DFT results

| compound | symmetry | lab value | method | result |
|---|---|---|---|---|
| YNi2B2C | I4/mmm | C33 256.1 GPa (77 K, ultrasonic phase method), C44 67 GPa (single crystal, 300 K, ultrasonic time of flight), C66 140 GPa (77 K, ultrasonic phase method) | MS2 | elastic stiffness c33 299 GPa; elastic stiffness c44 68.1 GPa; elastic stiffness c66 145 GPa |
| Ba2InSe5Sm | Cmc21 | volume 29.67 Å³/atom (153 K, diffraction) | SCAN | mean atomic volume 30.6 Å³ per atom |